First-principles data

| formula | symmetry | system | functional | volume [Å³/atom] | measured |
|---|---|---|---|---|---|
| w-aluminum nitride | - | biaxially strained by +1% in the (101̄0) plane | PBE+D3(BJ) | 10.5 | unstrained AlN (P63mc): volume 10.43 Å³/atom (diffraction) |
| BeZnS₂ | P6₃mc | - | PET-OMat-S (machine-learned potential) | 17.3 | - |
| fcc copper | - | - | EAM (force field) | 11.8 | volume 11.50 Å³/atom (diffraction) |
| TiAl | P4/nmm | 2 + 2 superlattice | PBEsol | 16.1 | - |
| rock-salt rubidium hydride | - | - | r2SCAN+D3(BJ) | 26.2 | volume 27.35 Å³/atom (298 K, diffraction) |
| Ag₃Rh | Pm3̄m | - | PET-OMAD-S (machine-learned potential) | 15.8 | - |
| K3Sb | P63/mmc | - | PBE+D3(BJ) | 41.3 | volume 42.02 Å³/atom (diffraction) |
| LaAuGe | P6₃mc | - | r2SCAN | 23.9 | volume 23.45 Å³/atom (diffraction) |
| ordered AlSb₀.₅P₀.₅ | P4̄m2 | - | PBEsol | 24.6 | - |
| AgCNi₃ | Pm3̄m | - | revPBE | 11.6 | - |
| 3C-silicon carbide | F4̄3m | -2.4% strain applied along the [110] axis | PBE | 10.3 | unstrained SiC (F-43m): volume 10.35 Å³/atom (diffraction) |
| AlBP2 | P-4m2 | +2% uniaxial strain along [100] | PBEsol | 15.9 | - |
| B₂NP | P4̄m2 | +0.5% strain applied along the [001] axis | GFN1-xTB (tight binding) | 8.9 | - |
| BaZn | R3̄m | - | PBEsol | 31.9 | - |
| antifluorite sodium sulfide | - | at 3 GPa | PBE | 21.7 | Na2S (Fm-3m) at ambient pressure: volume 23.39 Å³/atom (diffraction) |
| MgCdS2 | R3m | - | PBEsol | 23.6 | - |
| ordered Ba₀.₇₅Sr₀.₂₅O | Pm3̄m | - | PBEsol | 19.8 | - |
| TaSiC₂ | P3m1 | - | PET-MAD-S 1.6 (machine-learned potential) | 12.2 | - |
| rock-salt tin antimonide | - | - | r2SCAN | 28.8 | volume 28.79 Å³/atom (diffraction) |
| BaGaSnH | P3m1 | - | PBEsol | 23.1 | - |
| c-boron nitride | - | biaxially strained by -2% in the (111) plane | non-SCC DFTB (tight binding) | 6.1 | unstrained BN (F-43m): volume 5.91 Å³/atom (diffraction) |
| SnZn₂O₃ | I4/mmm | - | PBEsol | 12.2 | - |
| Li2MgTl | Fm-3m | - | r2SCAN | 18.6 | volume 19.68 Å³/atom (diffraction) |
| TiWRuCu | P4mm | - | PBEsol | 14.1 | - |